compound	symmetry	case	expt.	theory	result
CaIr2Al2	I4/mmm	elements: metals	-	r2SCAN	lowest energy change on exchanging the positions of two dissimilar atoms 2.11 eV
NaBiS2	P41212	-	NaBiS2 (alloy, Fm-3m): band gap = 1.4 eV (nanostructure, optical absorption)	HSE06 with spin-orbit coupling	calculated VBM–CBM gap 1.12 eV
(1 0 $\bar{1}$)-oriented Sc$_4$SiTe$_3$ surface	P2/c	-	-	r2SCAN	surface energy per unit area 0.53 J/m²
Ba3CaLa2Fe6O16	P4mm	-	-	r2SCAN+U	magnetic moment per atom 0.00 μ_B/atom
NaBa$_3$TaO$_6$	R$\bar{3}$c	-	-	r2SCAN	magnetic moment per atom 0.00 μ_B/atom
YRhIn	P-62m	-	-	r2SCAN	density 8.02 g cm⁻³; E$_{hull}$ (compound itself excluded from the hull) 5 meV per atom; cohesive energy 4.82 eV per atom; DOS(E$_F$) 0.60 per eV per atom
ThMnAsN	P4/nmm	-	-	r2SCAN	magnetic moment per atom 0.00 μ_B/atom
LiSr$_4$Pt$_6$AlF$_{36}$	P1	-	-	r2SCAN	density 5.23 g cm⁻³; E$_{hull}$ (compound itself excluded from the hull) 36 meV per atom; cohesive energy 4.11 eV per atom
YThGe$_2$	Amm2	-	-	r2SCAN	formation energy -0.85 eV per atom
Heusler Ni$_2$MnSb	Fm$\bar{3}$m	-	-	r2SCAN	shear modulus 29 GPa; Young's modulus 81 GPa
LiAgF$_4$	P2$_1$/c	-	-	r2SCAN+rVV10	density 4.38 g cm⁻³; E$_{hull}$ (compound itself excluded from the hull) 11 meV per atom; cohesive energy 3.27 eV per atom
BiInF$_8$	P2$_1$/c	-	-	HSE06+D3	formation energy -2.13 eV per atom
(0 0 1)-oriented CsHf$_2$Te$_3$Se surface	P2$_1$/m	-	-	learned potential, on a structure that it relaxed and DFT didn't	MLIP adsorption energy of O (MLIP-relaxed structure, no DFT relaxation) 0.79 eV; adsorption energy of H$_2$O predicted by a machine-learned interatomic potential on its own optimized structure, with no DFT optimization -0.75 eV; E$_{ads}$(O) − E$_{ads}$(H$_2$O) (ML potential energies and geometry, not DFT-relaxed) 1.54 eV
(0 0 1)-oriented KAg$_2$Se$_2$ surface	I4/mmm	slab: large	-	r2SCAN	ΔE$_{ads}$(COOH) at the r²SCAN level -0.78 eV
(1 1 1)-oriented Zr$_8$ZnAl$_5$ surface	Cmmm	-	-	r2SCAN	surface energy per unit area 1.93 J/m²
(1 0 1)-oriented CaCuAl surface	Imma	-	-	r2SCAN	electron work function 2.44 eV
Ti$_2$BiN	Pmmn	-	-	r2SCAN	shear modulus 28 GPa; Young's modulus 73 GPa
InGeF$_7$	P2$_1$	-	-	r2SCAN	cell volume per atom 12.2 A^3/atom
MgNi$_8$Zn$_{10}$Ga$_2$Ge$_3$	Cm	-	-	r2SCAN+rVV10	formation energy -0.24 eV per atom
NaLa5Si12O2N20	P4	-	-	r2SCAN+U ΔSCF, scaled to measurement	estimated energy of the first Ce³⁺ 4f–5d absorption band 2.79 eV
LaPtN	P42/mmc	-	-	r2SCAN	magnetic moment per atom 0.00 μ_B/atom
Sr$_2$BiAlO$_6$	P2$_1$/c	-	-	r2SCAN+rVV10	calculated VBM–CBM gap 1.58 eV
(01$\bar{1}$5)-oriented Na$_3$Bi$_4$Te$_8$ surface	P$\bar{3}$m1	-	-	r2SCAN+rVV10	surface energy per unit area 0.33 J/m²
W$_{15}$Sn$_2$Bi$_3$	P4/mmm	-	-	r2SCAN+rVV10	formation energy 0.08 eV per atom